Simulation summary

orthorhombic Sr₂SnS₄ in #40, [100] axis strained uniaxially by +2% / HSE06@PBE / calculated smallest direct gap: 3.528 eV
rhombohedral ZnSnO₃ in #155 / LDA+U / bulk modulus: 187 GPa
La2CoSiO6 in P4/mmm / DFT-PBEsol / density: 7.134 g/cm³ / mean distance to the nearest neighbour: 1.968 Å / lattice constant a: 3.741 Å / lattice constant c: 7.664 Å / mean distance from the Si site to its 6 nearest neighbours: 1.818 Å
ilmenite-type LiTaO₃ in #148 / DFT-PBE / formation energy: -2.69 eV per atom; vs observed: LiTaO3 (rhombohedral, R3c): formation enthalpy -1416 kJ/mol (powder, 298 K, oxide melt solution calorimetry with thermochemical cycle)
tetragonal Ba₂FeSnO₆ in #123 / PET-OMat-S (machine-learned potential) / volume: 14.0 Å³ per atom
cubic GaAs / DFT (r2SCAN) / density: 5.272 g/cm³ / mean distance to the nearest neighbour: 2.455 Å / lattice constant a: 5.670 Å / mean distance from the Ga site to its 4 nearest neighbours: 2.455 Å; vs observed: density 5.32 g/cm³ (semi-insulating), a = 5.652 Å (zinc blende)
TaPbS2 in P63/mmc / PW91 (remark: doubtful) / density of states within about 0.2 eV of the Fermi level: 0.386 states/eV per atom
monoclinic ordered PtCoGe₀.₅Si₁.₅ in #6 / PET-OMat-S (machine-learned potential) / shear modulus (Hill average): 73.90 GPa / Young's modulus (Hill average): 193.8 GPa
In2SeS, sheet, -1.5% biaxial strain in its plane / RPBE (remark: doubtful) / ionization energy: 6.20 eV
monoclinic Bi₃SbPO₄Cl in #8, (001) biaxial strain, ε = +2.4% / PBE+D3 / calculated smallest direct gap: 1.128 eV
monoclinic Cs₂SiSe₃ in #12 / PBEsol+D3(BJ) (remark: doubtful: the differences between the cells may be largely numerical noise or rounding) / hole mass (harmonic mean over directions): 1.425 m_e
tetragonal LaTi₂TaO₈ in #119 / DFT-PBE / static dielectric constant: 24.8